Formula; Symmetry; Case; measured; Theory; V/N [Å³/atom]
LaCuSi (lanthanum copper silicide); No. 194; -; volume 21.41 Å³/atom (diffraction); PET-OMat-S (machine-learned potential); 21
M′-type NdTaO4; -; +2% isotropic strain within the (010) plane; unstrained NdTaO4 (C2/c): volume 13.12 Å³/atom (diffraction); PBEsol; 13
ScBiMn2O6 (scandium bismuth manganese oxide); No. 146; +1.2% axial strain in the [0001] direction; -; PBEsol; 11
CsFeAs3O9; No. 188; -; -; PBE+U; 17
Sr4As2O; I4/mmm; +1.5% uniaxial strain along [110]; -; PBEsol; 27
CsRbAg2F6 (cesium rubidium silver fluoride); No. 123; ordering with P4/mmm symmetry, 33% of pairs unlike; -; LDA; 16
anatase TiO2; No. 141; -; volume 11.37 Å³/atom (298 K, diffraction); PBE; 12
Ba2TiMoS6 (barium titanium molybdenum sulfide); No. 164; -; -; PBEsol; 22
K2Sn2H5Br; No. 123; at p = 1 GPa; -; r2SCAN; 21
LaScAl2O6; I-42m; -; -; r2SCAN; 10
Hf3ZrO8 (hafnium zirconium oxide); No. 10; -; -; r2SCAN; 13
Ni-Sn-Bi compound Ni3Sn2Bi2; No. 12; -3% isotropic strain within the (010) plane; -; PET-OMat-S (machine-learned potential); 19
Pd-Au-Ag-Cd compound Pd4Au3Ag2Cd3; No. 164; -; -; r2SCAN; 17
Ta2NbMoC4 (tantalum niobium molybdenum carbide); No. 12; -; -; MACE-MPA-0 (machine-learned potential); 11
As2Pb2O7; No. 227; -; -; PBE; 13
double perovskite Ba2FeMoO6; Fm-3m; at 4 GPa; Ba2FeMoO6 (Fm-3m) at ambient pressure: volume 13.13 Å³/atom (diffraction); PBE; 13
Cu2ZnSnSSe3; Cm; +1% biaxial strain in the (001) plane; -; PBE+D3; 23
Cs2GeBrI5; No. 107; -; -; PET-OMAD-S (machine-learned potential); 39
HfNb4C2N3; No. 160; -; -; PBEsol; 11
half-Heusler TaFeSb; No. 216; -; -; r2SCAN; 17
rock-salt InN; Fm-3m; -; InN (P63mc): volume 15.39 Å³/atom (diffraction); r2SCAN; 13
filled skutterudite LaRu4P12; -; -0.5% isotropic strain within the (001) plane; -; optB88-vdW; 16
BaSrZrSnO6; No. 216; +1% isotropic strain within the (001) plane; -; rigid-ion Morse (force field); 14
Li2PdH4 (lithium palladium hydride); No. 139; +1.5% isotropic strain within the (001) plane; -; PBE; 10